DFT results

With hybrid DFT (HSE06), we obtain for monoclinic Cu<sub>2</sub>HfSSe<sub>2</sub> (C2/m) a theoretical direct gap E<sub>g</sub>,dir of 1.617 eV and an optical transition energy (median) of 5.177 eV.
Calculations on tetragonal Ta<sub>5</sub>W<sub>4</sub>Co (P4/mmm) with PBEsol+DMFT yield a largest persistent d-electron local moment in the paramagnet of 0.393 μB, a max. instantaneous d moment of 1.525 μB and a quasiparticle mass enhancement of 1.134.
Calculations on monoclinic Mg<sub>6</sub>Te<sub>5</sub>Se (C2/m) ([001], [010] shear strain component = +1.2%) with DFT-PBEsol yield a theoretical direct gap E<sub>g</sub>,dir of 0.527 eV.
With DFT-PBEsol, we obtain for X2-Sc2SiO5 (C2/c) (+0.75% biaxial strain in the (001) plane) a cell volume per atom of 12 Å³/atom.
Calculations on rhombohedral IGZO (R3m) (ε<sub>biax</sub> = +3% in the (11-20) plane, all other strains zero) with DFT-PBEsol (remark: doubtful: two programs disagree under PBEsol) yield a strain energy of 22.51 meV per atom.
With DFT (r2SCAN), we obtain for MoWCoNi2Si4 (C2) (C2 order with 0% unlike pairs) a density of states within about 0.4 eV of the Fermi energy of 0.463 states/eV per atom and a ΔE vs. Cm order of -0.732 meV per atom.
With DFT (r2SCAN), we obtain for W2MoCo2Ni7 (C2/m) (-4.5% biaxial strain in the (010) plane, other dimensions held) a theoretical band gap of 0.0 eV.
With HSE06+D3, we obtain for monoclinic C<sub>4</sub>H<sub>9</sub>NO<sub>4</sub>Se (Pc) (P = 1 GPa) a d<sub>max</sub> from O to its first coordination shell of 1.271 Å and a relative change in volume ΔV/V<sub>0</sub> of -5.222 %.
With LAK, we obtain for monoclinic Sn<sub>3</sub>Bi<sub>6</sub>SbAs<sub>2</sub> (C2/m) a density of states within about 0.4 eV of the Fermi energy of 0.505 states/eV per atom.
Calculations on orthorhombic ScAgHfSe<sub>4</sub> (Imma) with hybrid DFT (HSE06) (remark: doubtful: it includes the strain energy of another functional's geometry) yield an E<sub>form</sub> of -1.4 eV atom⁻¹.
When NiO (Fm-3m) is measured, the formation enthalpy is -239.7 kJ/mol (298 K, Kubaschewski thermochemical tables). Calculations on rock-salt nickel monoxide (FM state) with DFT (r2SCAN) (remark: doubtful: it includes the strain energy of another functional's geometry) yield an E<sub>form</sub> of -1.1 eV atom⁻¹.
With SCAN+rVV10, we obtain for HfTa6Nb2 (P-3m1) a theoretical band gap of 0.0 eV.
With HSE06@PBE, we obtain for tetragonal Ga<sub>2</sub>AlAs<sub>3</sub> (I-4m2) (ε<sub>biax</sub> = +2.4% in the (001) plane, all other strains zero) a theoretical direct gap E<sub>g</sub>,dir of 1.154 eV.
Calculations on orthorhombic In<sub>6</sub>NSb<sub>5</sub> (Pmmm) with DFT (r2SCAN) yield a cell volume per atom of 25 Å³/atom.
Measurements on SnF4 (I4/mmm) find a density of 4.78 g/cm³ (292 K). With r²SCAN+D3(BJ), we obtain for monoclinic tin tetrafluoride (C2/c) a mass density of 5.634 g/cm³, a mean NN distance of 2.080 Å, a unit-cell edge length a of 9.829 Å, a b lattice parameter of 4.881 Å, a c of 4.874 Å and a β (conventional cell) of 101.0 deg.
In the lab, CuC2N3 (Cmcm) shows a = 3.563, b = 6.111, c = 15.259 Å (293 K, powder X-ray diffraction, on the paper's own axes). With HSE06+D3, we obtain for orthorhombic copper(I) dicyanamide (Cmcm) (-1% strain applied along the [001] axis) a unit-cell edge length a of 3.611 Å, a b lattice parameter of 6.310 Å, a c of 15.48 Å, a mass density of 2.441 g/cm³, a mean NN distance of 1.290 Å and a shortest Cu–neighbor distance in the first coordination shell of 1.808 Å.
With Stillinger-Weber (force field), we obtain for orthorhombic CdHg<sub>4</sub>SeTe<sub>4</sub> (Imm2) ((001)-plane biaxial strain: -1%) a cell volume per atom of 32 Å³/atom.
Calculations on cubic HfRhCoGa (F-43m) ([110], [001] shear strain component = +3.6%) with DFT (r2SCAN) yield a theoretical band gap of 0.0 eV.
Calculations on Mg₆SSeTe₄ (P3m1, No. 156) with MS0 yield a theoretical direct gap E<sub>g</sub>,dir of 2.584 eV.
With DFT-PBEsol, we obtain for tetragonal MnRu<sub>5</sub>Ga<sub>4</sub> (P4/mmm) a lowest q = 0 optical phonon frequency ν<sub>opt</sub> (minus sign if imaginary) of 74.96 cm-1.
With HSE06+D3(BJ), we obtain for triclinic C<sub>10</sub>H<sub>18</sub>Br<sub>2</sub>N<sub>4</sub>O<sub>2</sub>Sn (P-1) a m<sub>e</sub>* of 1.99 m_e.
Calculations on a nanosheet of Hf<sub>4</sub>ZrSe<sub>10</sub> (isotropic in-plane strain of +3%) with GLLB-SC yield a theoretical band gap of 2.0 eV.
With SevenNet-0 (machine-learned potential), we obtain for BaYAlO4 (Imma) a B<sub>0</sub> of 99 GPa.
With optB88-vdW, we obtain for tetragonal Sc<sub>4</sub>Sb<sub>2</sub>PTe (P4/mmm) (remark: doubtful: it includes the strain energy of another functional's geometry) an E<sub>form</sub> of -1.1 eV atom⁻¹.